| Crystal | Symmetry | Case | Method | Remark | Result | experiment |
|---|---|---|---|---|---|---|
| YCu₇O₁₂ | Im3̄ | - | DFT-HSE06 | - | calculated Eg 0.00 eV | - |
| C40 CrSi₂ | P6₂22 | - | DFT-HSE06 | - | calculated minimum direct band gap 1.633 eV | smallest direct gap = 0.67 eV (optical absorption) |
| MgScZn | P4/nmm | - | r²SCAN+rVV10 | - | average volume per atom 19.6 A^3/atom | - |
| Mo₃S₄Se₂ | Cm | -1.5% biaxial strain in the (001) plane | OFR2 | - | hole effective mass mh* harmonically averaged over directions 0.880 m₀ | - |
| Hf4C2AsS | P-6m2 | +1% uniaxial strain along [0001] | DFT-r2SCAN | - | average volume per atom 15.3 A^3/atom | - |
| AgCuBi | I4/mmm | +2.4% uniaxial strain along [100] | PBEsol+D3(BJ) | - | mean density of states in a window of roughly ±0.2 eV centred on EF 0.414 states/eV per atom; strain energy Es 2.608 meV/atom; uniaxial stress (tension positive) 1.942 GPa | - |
| BaFeSeO₆ | P312 | - | PET-OMat-S+D3(BJ) (machine-learned potential) | - | lowest zone-center optical phonon frequency (negative if imaginary) 94.28 cm⁻¹ | - |
| C₂₂Cl₁₄ | C2/m | - | rVV10 | - | formation energy from the elements -0.04 eV/atom | - |
| SnBr₂ | P3̄m1 | on the lattice of GeBr2 | DFT-HSE06 | - | calculated minimum direct band gap 2.531 eV | unstrained SnBr2 (Pnma): band gap = 3.4 eV (powder, 300 K, diffuse reflectance) |
| C₂H₆Se₆ | P2₁/c | at 6 GPa | r²SCAN+D3(BJ) | - | average volume per atom 13.5 A^3/atom | - |
| HfNbS4 | P-3m1 | +0.8% uniaxial strain along [1-100] | MS1 | - | mean density of states in a window of roughly ±0.4 eV centred on EF 0.344 states/eV per atom | - |
| LiNbPtZn | F4̄3m | - | DFT-r2SCAN | - | electron effective mass 0.23 m₀ | - |
| SrNbSe₃ | Pm3̄m | - | rSCAN | - | mean density of states in a window of roughly ±0.2 eV centred on EF 0.336 states/eV per atom | - |
| Ca2MnI6 | P-31m | at 0.5 GPa | r²SCAN+rVV10 | - | net magnetization 0.56 μB/atom | - |
| BiIn2TiTe6 | Cm | - | DFT (LDA) | - | mean density of states in a window of roughly ±0.2 eV centred on EF 0.497 states/eV per atom | - |
| YAsTe | Pnma | +3% shear strain between [001] and [100] | DFT-r2SCAN | doubtful: the cells may differ in a second way, such as a distortion that only some of them made, so their differences needn't come from the stated change | strain energy Es 1.105 meV/atom; shear stress 0.499 GPa | - |